Simulation summary

SnSSe [P2/m]; HSEsol; calculated band-gap energy: 1.56 eV; vs lab value: SnSSe (alloy, P-3m1): band gap 1.59 eV (nanostructure, diffuse reflectance)
cubic calcium hexafluorotitanate(001) surface [Fm-3m], 12.3 Å thick layer; HSE06; calculated band-gap energy: 6.75 eV
AlFe3V2, (101) slab, ~11 Å thick ({310} of the parent cubic lattice), outermost Fe replaced by Co; r2SCAN (remark: doubtful); calculated band-gap energy: 0.00 eV
rhombohedral Sn2HfMg(10-10) surface [R-3m], 8.6 Å thick layer; HSE06; calculated band-gap energy: 0.00 eV
hexagonal SnIrLa(10-10) surface [P-62m], 19.3 Å thick layer; r2SCAN+SOC; calculated band-gap energy: 0.00 eV
tetragonal GaPt8 [I4/mmm]; HISS; calculated band-gap energy: 0.00 eV
tetragonal ordered Cs2Ba0.5Sr0.5CdAs2 [I-42m]; B3LYP; calculated band-gap energy: 1.33 eV
trigonal Rb2Sb2Al2O7(10-10) surface [P-3m1], 14.8 Å thick layer; PBEsol+D3(BJ) (remark: doubtful: the gap is so narrow that the bands may be crossed or inverted); calculated band-gap energy: 0.13 eV